First-principles data

AsGa3PSb (Imm2) (-1.2% uniaxial strain parallel to [001]) was studied in PBEsol, where its cell parameter a equals 4.075 Å, its lattice parameter b equals 4.076 Å, its unit-cell edge length c equals 16.97 Å, its volumetric mass density equals 5.147 g/cc, its average nearest-neighbor distance equals 2.452 Å and its shortest Sb nearest-neighbour distance equals 2.584 Å.

CN2Zr3 (P-3m1) (+2% biaxial strain in (0001), no Poisson relaxation) was studied in SevenNet-0 (machine-learned potential), where its E_strained − E_unstrained equals 16.00 meV atom⁻¹ and its mean in-plane stress (negative in compression) equals 9.730 GPa.

Within LDA, Ge3Si2Sn (Imm2) (uniaxially strained by -3% along [010], zero transverse strain) (remark: without LO-TO splitting) is found to have a highest phonon wavenumber at q = 0 (without LO–TO splitting) of 422 1/cm.

AlIn2N5Sc2 (C2/m) (+0.75% uniaxial strain parallel to [010]) was studied in PBEsol, where its electron effective mass equals 0.52 m0.

When O3SnSr (Pnma) is measured, the volume is 13.13 Å³/atom (diffraction). cubic O3SnSr (Pm-3m) was studied in rigid-ion Morse (force field), where its volume equals 13.5 Å3/atom.

When NaCoO2 (R-3m) is measured, a = 2.886, c = 15.587 Å (O3-type layered, 300 K, hexagonal setting, synchrotron powder XRD). O3-NaCoO2 (R-3m) was studied in PBEsol, where its cell parameter a equals 2.890 Å, its unit-cell edge length c equals 15.38 Å, its volumetric mass density equals 5.100 g/cc, its average nearest-neighbor distance equals 2.023 Å and its minimum distance from Co to any other atom equals 1.925 Å.

Within PBEsol, Cu4NH (P-43m) (on the lattice of Cu4NF) is found to have a wavenumber of the lowest-lying optical phonon at the Brillouin zone centre (negative if imaginary) of -41.22 1/cm.

GeNi4Si (Pmc2_1) was studied in r²SCAN (remark: doubtful: it includes the strain energy of another functional's geometry), where its heat of formation equals -0.40 eV/atom.

AlNPSb (P3m1) (in the GaAlNP lattice) was studied in PBEsol, where its theoretical E_g equals 0.00 eV.

Within PBEsol, GeSi3W2 (C2/m) (uniaxially strained by +1.5% along [100], zero transverse strain) is found to have an average nearest-neighbor distance of 2.624 Å, a shortest W nearest-neighbour distance of 2.616 Å and a maximum first-shell bond length around tungsten of 2.695 Å.

A nanosheet of Re2S5SeTa (uniaxial strain of +2.4% in the sheet plane, transverse to the shortest primitive vector) was studied in PBE, where its E_strained − E_unstrained equals 4.856 meV atom⁻¹ and its uniaxial stress (tension positive) equals 2.118 N/m.

Ir3RuSi8 (Cmmm) was studied in PET-OMat-S (machine-learned potential), where its wavenumber of the lowest-lying optical phonon at the Brillouin zone centre (negative if imaginary) equals 66.41 1/cm.

Nb2W5 (C2/m) (-1.5% biaxial strain in (010), no Poisson relaxation) was studied in PBEsol, where its average nearest-neighbor distance equals 2.707 Å, its shortest Nb nearest-neighbour distance equals 2.715 Å and its maximum first-shell bond length around niobium equals 2.750 Å.

MgO3Zr (P4mm) (in the MgTiO3 lattice) was studied in PBE+D3(BJ), where its theoretical E_g equals 2.01 eV.

In the lab, Ni (Fm-3m) shows a longitudinal speed of sound of 5.63 km/s (polycrystal, 293 K), a transverse speed of sound of 2.972 km/s (commercially pure) and a Debye temperature of 450 K (fcc). fcc Ni was studied in MACE-MPA-0 (machine-learned potential), where its polycrystalline longitudinal elastic wave velocity v_l equals 6.195 km/s, its v_t (polycrystal) equals 3.261 km/s and its Debye temperature (elastic) equals 489.4 K.

Within PBE, GaInN2 (P-4m2) is found to have a volume of 13.8 Å3/atom.